Simulation summary

BiSbS3 (R3m), 2D slab, 3-layer slab / HSE06 / calculated Eg (direct) 0.911 eV
(001) arsenopyrite-type RuSbTe surface, 12.1 Å thick / SevenNet-l3i5 (machine-learned potential) / surface energy per unit area 0.73 J/m2
(100) t-ZrO2 surface, 3.6 Å thick / optB88-vdW / ionization potential (IP) 6.61 eV
(001) TiB surface (Pnma), 6.7 Å thick / LDA / mean nearest-neighbor separation 1.984 angstrom / z_max − z_min of the slab's atomic positions 5.601 angstrom / minimum nearest-neighbour distance 1.705 angstrom
orthorhombic SnSe (Pnma), 2D slab, 2-layer slab / rev-vdW-DF2 / ionization potential (IP) 4.52 eV; vs experimental value: SnSe (orthorhombic (GeS-type, Pnma)): ionisation energy = 4.92 eV ((100) face, XPS secondary cut-off)
KCuMnS2 (I-4m2), (100) surface, 3.9 Å film / PBEsol / ionization potential (IP) 3.22 eV
Ga3AlP3Sb (Cm) / PBEsol+D3 / calculated bandgap energy 0.00 eV
(001) B1 CeTe surface, 6.2 Å thick / PBEsol / electronic density of states near the Fermi level (within about 0.2 eV) 3.868 states/eV per atom / spin polarization near the Fermi level 81.39 % / maximum spin magnetic moment on a single atom 0.992 μ_B
CuNi3Sn2, (001) film, about 13 Å thick ({001} on the underlying tetragonal axes) / PBE / electronic density of states near the Fermi level (within about 0.2 eV) 0.748 states/eV per atom
(001) NaMnF4 surface (P21/c), 8.4 Å thick / PBE / total magnetic moment per atom 0.67 μB per atom
(100) Li2PbGeS4 surface (I-42m), 13.0 Å thick / HSE06@PBE / ionization potential (IP) 6.80 eV
Y9Sc2InN12 (C2/m) / PET-OMAD-S (machine-learned potential) / mean atomic volume 13.6 Å^3/atom
Hf2Te3S3, I substituting for S (next to 2 Hf and 1 Te) in a sheet, 1 in 12 / PBE (remark: doubtful) / work function φ 4.66 eV
BaSrZrNbO6 (F-43m) / PBEsol (remark: doubtful) / electronic density of states near the Fermi level (within about 0.4 eV) 0.193 states/eV per atom
In3As2Sb (P3m1), (11-20) surface, 8.8 Å film / PBEsol / ionization potential (IP) 4.79 eV
CoNiSi2 (Pmn21), neutral Si-on-Co antisite, under -1.5% of biaxial strain in the (100) plane (on the ordered crystal's own axes), 32-atom cell / PBEsol / average outward movement of the atoms coordinating the defect site 0.052 angstrom / largest host-atom relaxation distance 0.258 angstrom
Ni2PAs (P-6m2) / PET-OMat-S (machine-learned potential) (remark: without LO-TO splitting) / highest-frequency Γ mode without LO–TO splitting 301 cm^-1
Mn2PAs (Pmc21), (010) surface, 5.9 Å film / AM05 / calculated bandgap energy 0.00 eV
(010) Al3As2Sb surface (Imm2), 12.4 Å thick / PBEsol / calculated Eg (direct) 1.044 eV
MgAg2 (C2/m) / EAM (force field) (remark: doubtful: it relaxed to a cell whose proportions differ from the given one's by over 8%) / mean atomic volume 18.6 Å^3/atom
(11-20) Al3N2As surface (P3m1), 4.9 Å thick / PBE / ionization potential (IP) 4.52 eV
SnSi5 (Cm) / GLLB-SC / calculated bandgap energy 0.68 eV
face-centered cubic Ac / r2SCAN / mean atomic volume 46.3 Å^3/atom
VW2Ge2Si4 (Fmmm) / PET-MAD-S 1.6 (machine-learned potential) / bulk modulus 183 GPa
Hg3SnS4 (Cmmm) / SevenNet-0 (machine-learned potential) (remark: doubtful: it relaxed to a cell whose proportions differ from the given one's by over 8%) / mean atomic volume 23.8 Å^3/atom
(100) B19 WIr surface (Pmma), 6.7 Å thick / PBEsol / electronic density of states near the Fermi level (within about 0.2 eV) 0.939 states/eV per atom
wurtzite GaP (P63mc), (10-10) surface, 6.6 Å film / LDA / calculated bandgap energy 1.32 eV; vs experimental value: GaP (wurtzite, P63mc): band gap = 2.13 eV (nanostructure, 4 K)
Bi4Sb2Te9 (C2/m), 2D slab, 2-layer slab / PBE+D3(BJ) / mean nearest-neighbor separation 3.056 angstrom / vertical distance between the top and bottom atoms 17.76 angstrom / mean interlayer d-spacing 10.15 angstrom
ordered In0.8Ga0.2Sb (Imm2) / PBEsol (remark: without LO-TO splitting) / highest-frequency Γ mode without LO–TO splitting 204 cm^-1
C40 CrSi2 (P6222), (0001) surface, 10.6 Å film / r2SCAN (remark: doubtful: it includes the strain energy of another functional's geometry) / surface energy per unit area 2.01 J/m2
Zr3Te2S (R32) / PBE (remark: doubtful: differences from other cells or methods may come from unequal k-meshes, smearings or other settings) / bulk modulus 104 GPa
B3Al2P5 (Cm), Zn incorporated on the Al sublattice (Zn_Al) (site 1 of 2), on 1 of 6 sublattice sites / vdW-DF (remark: doubtful: it includes the strain energy of another functional's geometry) / substitution energy E_sub 1.22 eV